Computed values

crystal  symmetry  case  measured  functional  remark  maximum zone-center phonon frequency (no LO-TO splitting) [cm-1]
Au1 Ni1 Rh1 Ta1  I-4m2, tetragonal  -  -  HSE06  without LO-TO splitting  206
Cu3 Ti1  Pmmn, orthorhombic  ε_[100] = -1%, uniaxial  -  PET-OMAD-S (machine-learned potential)  without LO-TO splitting  275
Cr1 Fe2 Pd2  I4/mmm, tetragonal  under an applied pressure of 4.5 GPa  -  r²SCAN  doubtful; without LO-TO splitting  265
GaNbO4  I-4  -  -  PBEsol  without LO-TO splitting  1012
Ag1 Ca1 Ga1 La1  F-43m, cubic  -  -  r²SCAN  without LO-TO splitting  168
Mo1 Pt1  P4/mmm, tetragonal  -  -  HISS  without LO-TO splitting  203
white P  P-1  at 0.5 GPa  P (orthorhombic A17 black phosphorus, Cmce) at ambient pressure: highest zone-centre phonon 467 cm⁻¹ (Raman)  r2SCAN+D3(BJ)  without LO-TO splitting  622
ordered Ga<sub>0.5</sub>Al<sub>0.5</sub>As  Pmn2<sub>1</sub>, orthorhombic  -  -  r²SCAN  without LO-TO splitting  359
Ir1 Nb2 Pt5  I4/mmm, tetragonal  ε_[100] = -3%, uniaxial  -  r²SCAN  without LO-TO splitting  194
MoRu4Co  R3  -  -  HSE06  without LO-TO splitting  238
Ni1 Pt1 Te4  C2/m, monoclinic  -  -  r2SCAN+D3(BJ)  without LO-TO splitting  224
F6 Hf1 Sr1  Fm-3m, cubic  -  -  PBEsol  without LO-TO splitting  622
Fe1 O3 Pb1  Pm-3m, cubic  -  -  MACE-MPA-0 (machine-learned potential)  without LO-TO splitting  468
Ag2 Cd1 Se4 Si1  I-42m, tetragonal  -  -  r²SCAN  without LO-TO splitting  407
Au8 F6 Se1  R-3, rhombohedral  with the lattice vectors of Au<sub>8</sub>SF<sub>6</sub>  -  PBEsol  without LO-TO splitting  355
ordered Zr<sub>1.5</sub>Ti<sub>1.5</sub>Te<sub>2</sub>  Amm2, orthorhombic  ε_[100] = +2%, uniaxial  -  r2SCAN+D3(BJ)  without LO-TO splitting  250
Ti<sub>2</sub>ZnN MAX phase  -  ε_[1-100] = -2.4%, uniaxial  -  PBEsol  without LO-TO splitting  659
Sc6Pd4AlIn  I4/mmm  -  -  r²SCAN  without LO-TO splitting  271
B1 Ga1 In1 P3  P6<sub>3</sub>mc, hexagonal  biaxially strained by -3% in the (0001) plane, cell otherwise fixed  -  PBEsol  without LO-TO splitting  699
zinc molybdate  P2/c, monoclinic  ε_[001] = -1.5%, uniaxial  unstrained ZnMoO4 (P2/c): highest zone-centre phonon 878 cm⁻¹ (powder, FT-Raman)  MACE-MPA-0 (machine-learned potential)  without LO-TO splitting  818
ordered GeS<sub>0.5</sub>Te<sub>0.5</sub>  Cm, monoclinic  (100) biaxial strain, ε = +1.5%  -  PBEsol  without LO-TO splitting  204
yttrium niobate  I4<sub>1</sub>/amd, tetragonal  -  YNbO4 (M fergusonite (monoclinic), C2/c): highest zone-centre phonon 832 cm⁻¹ (Raman-active modes only, Raman spectroscopy)  PBEsol  without LO-TO splitting  898
Be2 Hg2 S5 Zn1  I-4m2, tetragonal  under uniaxial strain of -3.6% in the [110] direction, other dimensions fixed  -  PBEsol  without LO-TO splitting  587
AgCu2  P63/mmc  -  -  HSE06  without LO-TO splitting  215